First-principles data

crystal; space group; case; lab value; functional; remark; result
Pd-Pt-In compound PdPtIn2; #225; (110) slab; -; r²SCAN+rVV10; -; electron work function 4.7 eV
Al4 Cs1 Cu1 Ge4 S12 Zn1; #82; neutral germanium vacancy defect (Vac_Ge), Ge-rich; -; r²SCAN+rVV10; -; E_form 2.0 eV
CaCuN; P42/mmc; -; -; HSE06; -; calculated direct band gap 1.43 eV
Cd(OH)F; P63mc; -; -; r²SCAN+rVV10; -; me* 0.39 m_0
(101)-oriented Bi8 In3 Ir1 O28 Sb1 Ta3 surface; #1; -; -; r²SCAN; may be polar; surface energy σ 0.9 J/m²
(201)-oriented Ba1 In1 Pd1 Rh1 Sn1 surface; #129; -; -; r²SCAN; -; surface energy σ 0.8 J/m²
Cs3YIr2Te6 (cesium yttrium iridium telluride); #12; -; -; r²SCAN; -; calculated band-gap energy 1.0 eV
Cu-Ga-Al compound Cu3Ga2Al2; #123; -; -; r²SCAN; -; compression modulus 113 GPa
IrSiTe; Fdd2; (110) surface; -; r²SCAN+rVV10; -; surface energy σ 1.4 J/m²
Sn(PO4)F; C2/c; (11-2) surface; -; r²SCAN; -; ionization energy 8.6 eV
BaDyCuSe3 (barium dysprosium copper selenide); #63; -; -; r²SCAN+rVV10; -; formation enthalpy -1.9 eV atom⁻¹
(001)-oriented B1 Nb11 Si11 Ta1 surface; #38; -; -; r²SCAN; -; surface energy σ 1.8 J/m²
CuTcO4 (copper technetium oxide); #215; -; -; r²SCAN+U+rVV10; -; magnetic moment per atom 0.0 μ_B/atom
Er3O3SeCl; R-3m; -; -; r²SCAN+rVV10; -; "interlayer sliding barrier 1.12 meV Å⁻²; energy barrier for interlayer sliding at the more resistant gap if two exist 1.12 meV Å⁻²"
Mn-Fe-Co compound Mn4FeCo3; #71; -; -; r²SCAN; -; compression modulus 150 GPa
alpha-HgS; -; -; bulk modulus 19.4 GPa (cinnabar, powder, compressibility data); r²SCAN+rVV10; -; compression modulus 25 GPa
Ni3P (nickel phosphide); #82; helium interstitial (He_i); -; r²SCAN; -; "Eb of one added He atom -3.90 eV; relaxation volume Ω_rel of an interstitial helium atom 7.6 Å^3; ΔM_tot of the cell on adding one He atom 0.00 μ_B"
Pd12Cu3Ge4 (palladium copper germanide); #220; -; -; r²SCAN; -; magnetic moment per atom 0.0 μ_B/atom
Ni2CoSi (nickel cobalt silicide); #123; (111) slab, slab: large; -; learned potential, on a structure that it relaxed and DFT didn't; -; "ΔE_C* (MLFF energy and relaxation, not DFT-relaxed) 2.33 eV; ΔE_O* (MLFF energy and relaxation, not DFT-relaxed) -0.20 eV; adsorption energy of C relative to that of O from a machine-learned potential, on a structure relaxed with that potential rather than DFT 2.53 eV"
Cd1 Cl4 I1 Tl3; #12; substitutional sulfur on the chlorine site (S_Cl); -; the study of a defect (r²SCAN+rVV10, against HSE06's band edges, with one trapped carrier's self-interaction removed); -; ΔHf of the defect at EF = E_VBM + Eg/2 in its most favorable growth limit 0.15 eV
BeGa2Se4 (beryllium gallium selenide); #82; -; -; DD-r²SCANH with spin-orbit coupling; -; calculated band-gap energy 3.1 eV
(001)-oriented As1 K1 Re1 Te7 W5 surface; #1; -; -; RPBE; on the K side of (001), C next to Re, H to As and Re; E_ads(dissociated CH4, adjacent fragments, RPBE) 0.89 eV
Mg15 P32 Si1 Sr32; #8; -; -; LAK; -; formation enthalpy -1.1 eV atom⁻¹
B2 H2 N5 Sc7; #156; -; -; r²SCAN; -; "mass density 3.98 g/cm^3; ΔE vs. competing phases 53 meV/atom; E_coh per atom 5.94 eV atom⁻¹; density of states at the Fermi level 0.18 per eV per atom"